Crystal	Symmetry	Case	Method	Remark	Result	experiment
MoZr₂Mg(110) surface	No. 123	9.6 Å thin film	DFT-r2SCAN	-	workfunction 4.18 eV	-
AlNiRh₂	No. 225	-	DFT-HSE06	-	calculated band gap 0.00 eV	-
SnHfS₄	No. 156	neutral hafnium-on-tin antisite defect (site 1 of 2), cell size N_atoms = 48	rVV10	-	calculated largest gap near EF 0.415 eV; calculated HOMO-LUMO energy gap ΔEHL 0.415 eV	-
M-type TaYO₄	-	lanthanum at the tantalum position, 1 out of 8	DD-PBE0	-	calculated largest gap near EF 3.404 eV; calculated HOMO-LUMO energy gap ΔEHL 2.537 eV; total spin magnetic moment of the cell 2 μ_B; largest single-site spin moment (m_max) 0.544 μ_B	undoped TaYO4 (C2/c): band gap = 5.0 eV (transmittance)
ZnNi₂IrSc₄	No. 166	neutral zinc-on-iridium antisite defect, 32-atom cell, chemical potentials of the pure elements	DFT-HSE06	doubtful: it includes the strain energy of another functional's geometry	energy of formation 2.16 eV	-
Ti₃ZrN₂	No. 38	neutral titanium-on-zirconium antisite defect, cell size N_atoms = 24	DFT (LDA)	-	mean density of states in a window of roughly ±0.4 eV centred on EF 0.562 states/eV per atom	-
Mg₃Ba₂Si₄	No. 2	strontium at the barium position (14-fold site), 1 out of 8	r2SCAN+SOC	doubtful: it includes the strain energy of another functional's geometry	substitution energy 0.16 eV	-
Mo₅V₃N₈	No. 164	neutral vanadium-on-molybdenum antisite defect (site 2 of 3), cell size N_atoms = 32	GAM	-	mean density of states in a window of roughly ±0.4 eV centred on EF 0.513 states/eV per atom	-
LuH₃	No. 165	-	DFT-HSE06	doubtful: the k-points may have missed a band edge, or a crossing of bands	calculated largest gap near EF 0.493 eV; calculated HOMO-LUMO energy gap ΔEHL 0.493 eV	-
VO	P4/nmm	(001) surface, 4.5 Å film	PBEsol+U	doubtful	workfunction 3.38 eV	-
Al₄Ga₄TeSe₇	No. 156	mercury at the gallium position (site 2 of 4), 1 out of 16	r2SCAN+D3(BJ)	doubtful: the moment doesn't fit the electron count, so bands are partly filled on this k-mesh	total spin magnetic moment of the cell 0.777 μ_B; largest single-site spin moment (m_max) 0.050 μ_B	-
BiInSc₄N₂	No. 38	-	DFT-HSE06	-	mean density of states in a window of roughly ±0.4 eV centred on EF 0.395 states/eV per atom	-
Co3NiAl3	R3m	(11-20) surface, 6.6 Å film	DFT-PBEsol	-	mean density of states in a window of roughly ±0.2 eV centred on EF 1.057 states/eV per atom; spin polarization near the Fermi level -54.87 %; largest single-site spin moment (m_max) 1.571 μ_B	-
Al₄P₃As	No. 38	neutral phosphorus vacancy (site 1 of 4), cell size N_atoms = 32	PBEsol+D3(BJ)	doubtful: the moment doesn't fit the electron count, so bands are partly filled on this k-mesh	total spin magnetic moment of the cell 0.539 μ_B; largest single-site spin moment (m_max) 0.046 μ_B	-
ZnWO4	P2/c	As substituting for O (2-fold site), 1 in 16	CAM-B3LYP	doubtful: it relaxed to a cell whose proportions differ from the given one's by over 8%	calculated largest gap near EF 4.836 eV; calculated HOMO-LUMO energy gap ΔEHL 4.836 eV; total spin magnetic moment of the cell 1 μ_B; largest single-site spin moment (m_max) 0.387 μ_B	-
VNbTi₂O₈	No. 44	-	DFT-PBEsol	-	longitudinal sound velocity vl (polycrystalline) 8.668 km/s; polycrystalline transverse sound velocity 4.645 km/s; elastic-constant Debye temperature TD 704.1 K	-
BiRhBr6	C2	sheet, 3 layers	TM	-	me* 4.30 m_e	-
GaRbSbH(112̄0) surface	No. 156	6.5 Å thin film	DFT-r2SCAN	-	surface energy σ 0.39 J/m²	-
Mo₂TiWS₈	No. 25	neutral molybdenum self-interstitial, cell size N_atoms = 24	OFR2	doubtful: the cells may differ in a second way, such as a distortion that only some of them made, so their differences needn't come from the stated change	mean density of states in a window of roughly ±0.4 eV centred on EF 0.323 states/eV per atom	-
CuCNS	P63mc	I substituting for S, 1 in 8	DFT (LDA)	doubtful: it includes the strain energy of another functional's geometry	substitution energy 2.45 eV	-
Al₄Ca(100) surface	No. 139	10.7 Å thin film	DFT-r2SCAN	-	mean density of states in a window of roughly ±0.2 eV centred on EF 0.306 states/eV per atom	-
BiLa₆Se₅(010) surface	No. 12	13.0 Å thin film	DFT-PBEsol	-	surface energy σ 0.96 J/m²	-
CrScNa₂Se₄	No. 10	neutral sodium vacancy (site 2 of 2), cell size N_atoms = 32	SOGGA11	doubtful: the moment doesn't fit the electron count, so bands are partly filled on this k-mesh	total spin magnetic moment of the cell 11.28 μ_B; largest single-site spin moment (m_max) 2.867 μ_B	-
Ru₂YGeC	No. 63	lanthanum at the yttrium position, dopant: La, 25%	DFT-HSE06	-	mean density of states in a window of roughly ±0.4 eV centred on EF 0.409 states/eV per atom	-
CsHoSe₂	No. 166	-	DFT-HSE06	-	magnetic moment per atom 1.00 μB/atom	-
ZrAuCu	I4mm	(100) surface, 8.5 Å film	DFT-r2SCAN	-	mean density of states in a window of roughly ±0.2 eV centred on EF 0.628 states/eV per atom	-
Mo₃NbHf₂	No. 166	tungsten at the hafnium position, 1 out of 8	DFT-r2SCAN	-	substitution energy 1.32 eV	-
VTiGe	No. 139	neutral titanium-on-germanium antisite defect, 30-atom cell, chemical potentials of the pure elements	DFT-r2SCAN	-	energy of formation 3.60 eV	-
Al₂GaAs₃(010) surface	No. 31	12.1 Å thin film	HISS	-	EA 3.99 eV	-
ZnMgSi₂Sb₂As₂	No. 5	-	DFT-PBEsol	-	hole eff. mass (directional harmonic avg.) 0.145 m_e; Voigt–Reuss–Hill shear modulus 28.11 GPa; aggregate Young's modulus Y (VRH) 72.55 GPa; maximum zone-centre vibrational frequency of the computational cell 360.2 cm^-1; formation energy referenced to the I212121 phases of MgSiSbAs and ZnSiSbAs 11.91 meV/atom; Poisson's ratio (Hill) 0.290	-
RuKO₃(101̄1) surface	No. 166	8.9 Å thin film	DFT-PBEsol	-	surface energy σ 0.48 J/m²	-
NiTi₃(001) surface	No. 63	4.1 Å thin film	DFT-HSE06	-	mean density of states in a window of roughly ±0.2 eV centred on EF 1.087 states/eV per atom	-